DFT results

DFT (r2SCAN) gives Ru$_{3}$LaSi$_{2}$ [#74] a ΔE$_{f}$ of -0.68 eV/atom. r2SCAN+rVV10 predicts that Fe2P-type BaI$_{2}$ has a density of 5.22 g cm⁻³, a decomposition energy (negative if stable) of -305 meV atom⁻¹ and an atomisation energy per atom of 3.81 eV/atom. When BaI2 (C23, Pnma) is measured, the density is 5.15 g/cm³. When BaI2 (Pnma) is measured, the cohesive energy is 237 kcal/mol. hybrid DFT (HSE06) gives Li3SF [P63/mmc] a calculated minimum direct energy gap of 4.93 eV. DFT (r2SCAN) predicts that Cr$_{2}$MoVGe [#160] has an atomic volume of 13.5 Å³/atom. DFT (r2SCAN) gives Hg$_{2}$PtCaSr$_{4}$ [#69] a total magnetic moment per atom of 0.00 Bohr magnetons per atom. hybrid DFT (HSE06) predicts that InLiSe$_{2}$ [#166] has a ΔE$_{f}$ of -0.92 eV/atom. DFT-PBE predicts that TaHf$_{5}$Te$_{2}$S [#38] has a total magnetic moment per atom of 0.00 Bohr magnetons per atom. r2SCAN+U gives Cr$_{2}$MgK$_{4}$F$_{11}$ [#51] (remark: the magnetic order is undecided) a total magnetic moment per atom of 0.39 Bohr magnetons per atom. DFT-PBE gives Ni$_{6}$Ta$_{2}$B$_{7}$ [#147] a density of 9.40 g cm⁻³, an atomisation energy per atom of 6.29 eV/atom and a density of states at the Fermi level of 0.51 per eV per atom. r2SCAN+U gives double perovskite MoMnBa$_{2}$O$_{6}$ [#225] a min(donor d weight at VB edge, acceptor d weight at CB edge) of 53 %. hybrid DFT (HSE06) predicts that FeNa$_{2}$O$_{3}$ [#5] has a calculated minimum direct energy gap of 2.19 eV and a density of 3.88 g cm⁻³. r2SCANh predicts that 3R beta-CuSCN [#160] has a calculated E$_{gap}$ of 3.20 eV. Experimentally, it has a band gap of 3.6 eV (beta, hexagonal (rhombohedral), powder, UV-visible absorption). rev-vdW-DF2 predicts that SiH3(OH) [Cc] has a ΔE$_{f}$ of -0.56 eV/atom. r2SCAN+rVV10 gives perovskite RhLaO$_{3}$ a density of 7.75 g cm⁻³, a decomposition energy (negative if stable) of -76 meV atom⁻¹ and an atomisation energy per atom of 6.17 eV/atom. Experimentally, it has a density of 7.866 g/cm³ (perovskite, from unit-cell volume). hybrid DFT (HSE06) predicts that Hg$_{2}$P$_{2}$Se$_{6}$ [#15] has a calculated E$_{gap}$ of 1.90 eV. DFT (r2SCAN) predicts that LaB3O6 [Cc] has an atomic volume of 8.7 Å³/atom. Measurements on LaB3O6 (C2/c) find a volume of 10.53 Å³/atom (diffraction).